- m-HfO2: HSE03 calculated Eg (direct) 5.363 eV; vs experiment: smallest direct gap = 5.61 eV (monoclinic, powder, 300 K, diffuse reflectance)
- TiNbO4 (I-4m2), (100) surface, 7.9 Å film: WC (remark: doubtful) electronic density of states near the Fermi level (within about 0.2 eV) 0.278 states/eV per atom
- NbP(110) (I4_1md, no. 109), 8.2 Å thin film: GGA-PBE (remark: doubtful: it includes the strain energy of another functional's geometry) surface energy σ 2.1 J m-2
- TaNb3AsP3 (Pmm2), neutral Ta-on-Nb antisite (next to 2 As and 4 P), 32-atom cell, from the pure elements: r2SCAN meta-GGA energy of formation 0.2 eV
- Hf4WC5 (R-3m, no. 166): GGA-PBEsol lattice constant a 3.214 Å, length of lattice vector c 39.41 Å
- 2H-SiC (P6_3mc, no. 186), bismuth substituting for silicon, 1 of 18 replaced: DFT-LDA (remark: doubtful: the moment doesn't fit the electron count, so bands are partly filled on this k-mesh) M_tot per cell 0.519 Bohr magnetons, maximum local spin moment 0.053 Bohr magnetons
- Cd3Se2S(010) (Cmc2_1, no. 36), 7.4 Å thin film: r2SCAN meta-GGA average nearest-neighbor distance 2.533 Å, vertical distance between the film's topmost and bottommost nuclei 5.553 Å, shortest interatomic distance d_min 2.431 Å
- fcc Ir (Fm-3m), (001) surface, 9.6 Å film: PBE+rVV10L (remark: doubtful: it includes the strain energy of another functional's geometry) surface energy σ 3.3 J m-2
- MnP-type PdSi(001) (Pnma, no. 62), 6.1 Å thin film: SevenNet-0 (machine-learned potential) surface energy σ 1.0 J m-2
- full-Heusler Co2FeAl(110), 4.0 Å thin film: GGA-PBEsol workfunction 4.8 eV
- LiSbSe2 (P2_1/m, no. 11): HSE06 hybrid DFT calculated bandgap 0.2 eV
- B2 TiCo(110), 4.2 Å thin film: SevenNet-l3i5 (machine-learned potential) surface energy σ 1.5 J m-2